HSEsol predicts that Te$_{2}$Zr in R-3m, #166 has a calculated band gap of 0.0 eV.
r2SCAN predicts that InAl4P3As2 in R3m has a static dielectric constant of 10.
r²SCAN-L gives In$_{2}$Se in P-3m1, #164 a density of states within about 0.2 eV of the Fermi level of 0.272 states/eV per atom and a mean Fermi velocity of 7.467 10⁵ m/s.
HSE06 gives Ag$_{2}$CaLa in Fm-3m, #225 (with the lattice vectors of CaMg$_{2}$La) a calculated band gap of 0.0 eV.
TM predicts that ZrRh2 in Fd-3m has a formation energy of -0.6 eV/atom.
HSE06 gives CaMoO4 in P2/c a volume of 13 Å³/atom. Experimentally, CaMoO4 (I41/a) has a volume of 12.98 Å³/atom (diffraction).
GW (G₀W₀@HSE06) gives Au$_{2}$SSe$_{3}$SnZn in Cm, #8 a calculated band gap of 0.7 eV.
r2SCAN gives Al$_{5}$Ru$_{3}$ in P-6m2, #187 a volume of 14 Å³/atom.
HSE06 predicts that Br$_{2}$Cl$_{3}$IRb$_{2}$S in Fmm2, #42 (with the lattice vectors of Cs$_{2}$SICl$_{3}$Br$_{2}$) has a calculated band gap of 2.3 eV.
SevenNet-l3i5 (machine-learned potential) predicts that La$_{2}$O$_{2}$Sb in I4/mmm, #139 (remark: without LO-TO splitting) has a highest zone-center phonon frequency of 419 cm-1.
PBEsol gives CdCl$_{6}$RbTl in P312, #149 (remark: without LO-TO splitting) a highest zone-center phonon frequency of 243 cm-1.
r2SCAN predicts that ordered SrTe$_{0.25}$Se$_{0.75}$ in R-3m, #166 (with the lattice vectors of Ba$_{4}$TeSe$_{3}$) has a lowest optical phonon at the zone centre (negative if imaginary) of 39.53 cm⁻¹, a mean electronic relative permittivity of 4.616, a long-wavelength refractive index (mean over directions) of 2.148 and a birefringence (extraordinary less ordinary index) of -0.003.